{"formula": "PbSnO2S", "sg": "I4mm, No. 107", "xc": "LDA", "DOS within ~0.2 eV of E_F [states/eV per atom]": 0.354}
{"formula": "Ag3Cu3Sn2", "sg": "Pmm2, No. 25", "xc": "PBE", "DOS within ~0.2 eV of E_F [states/eV per atom]": 0.283}
{"formula": "Ti3Co3Si2Ge", "sg": "P-6, No. 174", "case": "under biaxial strain of -2% in the (0001) plane", "xc": "PBEsol", "DOS within ~0.2 eV of E_F [states/eV per atom]": 0.658, "energy relative to the unstrained structure [meV/atom]": 10.08, "avg. in-plane stress (+ = tension) [GPa]": -6.551}
{"formula": "PdNi3Ge2Si2", "sg": "Pm, No. 6", "case": "under biaxial strain of -1.5% in the (001) plane", "xc": "PW91", "DOS within ~0.2 eV of E_F [states/eV per atom]": 0.294}
{"formula": "CoNiGe2", "sg": "Pmc2_1, No. 26", "case": "under biaxial strain of -1% in the (100) plane", "xc": "PBE", "DOS within ~0.2 eV of E_F [states/eV per atom]": 0.334, "energy relative to the unstrained structure [meV/atom]": 0.960, "avg. in-plane stress (+ = tension) [GPa]": -1.505}
{"formula": "Mn2OTe", "sg": "R-3m, No. 166", "xc": "PBEsol", "remark": "doubtful: the average over energy may be far from the value at the Fermi level itself, and can even change the other way", "DOS within ~0.2 eV of E_F [states/eV per atom]": 0.305}
{"formula": "alpha-titanium", "sg": "P6_3/mmc, No. 194", "observed": "plasma energy = 2.52 eV (Drude fit by eye to infrared optical constants)", "xc": "PBE", "DOS within ~0.2 eV of E_F [states/eV per atom]": 1.050, "mean Fermi velocity ⟨v_F⟩ [10⁵ m/s]": 2.780, "polarization-averaged intraband plasma energy [eV]": 3.931, "free-carrier plasma energy in the ab plane [eV]": 3.898, "Drude ħω_p (c-axis component) [eV]": 3.997, "direction-averaged resistivity scaling figure of merit (ρ_0λ) [10⁻¹⁶ Ω m²]": 11.45}
{"formula": "Ti2WCu3", "sg": "P3m1", "case": "at 15 GPa", "xc": "PBE", "DOS within ~0.2 eV of E_F [states/eV per atom]": 0.952}